| Crystal | Symmetry | Case | Method | Remark | net spin moment [μ_B/atom] | measured |
|---|---|---|---|---|---|---|
| NbVBr6 | Fm-3m | - | SCAN | - | 0.25 | - |
| alpha-NiMoO4 | - | (001) in-plane biaxial strain of +0.8% | r²SCAN+rVV10 | - | 0.33 | - |
| Fe2Pd3Pt2Ni | Amm2 | -4.5% uniaxial deformation along [010] | DFT-r2SCAN | - | 1.04 | - |
| Ni6IrCo | P4/mmm | - | DFT-PBEsol | - | 0.74 | - |
| RbKMoCl4Br2 | C2 | -2.4% uniaxial deformation along [001] | HISS | - | 0.22 | - |
| PuTl3 | Pm-3m | - | r²SCAN+SOC | - | 0.00 | - |
| Mn2CoMg | F-43m | - | optB88-vdW | not the ground state | 1.89 | - |
| AgTmS2 | R-3m | at the lattice parameters of KTmS2 | DFT-PBEsol | - | 0.48 | - |
| ErTi2Ga4 | I4/mmm | - | DFT-r2SCAN | - | 0.42 | saturation moment per atom = 1.286 μB (magnetisation) |
| FePt3 | P4/mmm | - | rVV10 | - | 0.00 | FePt3 (disordered fcc, Fm-3m): saturation moment per atom = 1 μB (disordered by cold working, low temperature) |
| MnNi6Ga | P4/mmm | -1.6% uniaxial deformation along [001] | rMS-RPBEl | - | 0.76 | - |
| Re4Fe7RhSi4 | P-43m | - | DFT-r2SCAN | - | 0.76 | - |
| Ti3IrCo2 | P-3m1 | +2% uniaxial strain along [1-100] | DFT-r2SCAN | - | 0.44 | - |
| La2CoRu2Ni | C2/m | on the lattice of La2IrRu2Ni | DFT-r2SCAN | - | 0.26 | - |
| Ti2Nb2CrN5 | R3m | - | DFT-HSE06 | - | 0.23 | - |
| Fe3Cu4 | R3 | - | DFT-r2SCAN | - | 1.24 | - |
| MnFe2Pt2Pd5 | P4mm | - | DFT (LDA) | - | 1.16 | - |
| K3CeAs2S8 | P21/c | at the lattice parameters of K3CeP2S8 | DFT-PBEsol | - | 0.07 | - |
| Sc4ZrFe5 | P4/mmm | - | AM05 | - | 0.48 | - |
| Ti5Cu6Al | Immm | - | r²SCAN+rVV10 | - | 0.37 | - |
| CrVO4 | C2/m | - | DFT-HSE06 | - | 0.50 | - |
| Ge2MnSe4 | C2/m | ↑↑↓ | r²SCAN+rVV10 | - | 0.17 | - |
| TlCoCl3 | P63/mmc | parallel spins | MS-B86bl | - | 0.60 | - |
| CaCo3CuB | P6/mmm | +1.5% biaxial strain in the (0001) plane | DFT-PBEsol | - | 0.42 | - |